Benchmark for CsUNbO6 (P21/c)

### Volume
| source | value | notes |
|---|---|---|
| measured | 18.50 Å³/atom | diffraction |
| r2SCAN+rVV10 | 18.35 Å³/atom | calculated |
| r²SCAN | 19.03 Å³/atom | calculated |
| r2SCAN+U | 19.04 Å³/atom | calculated |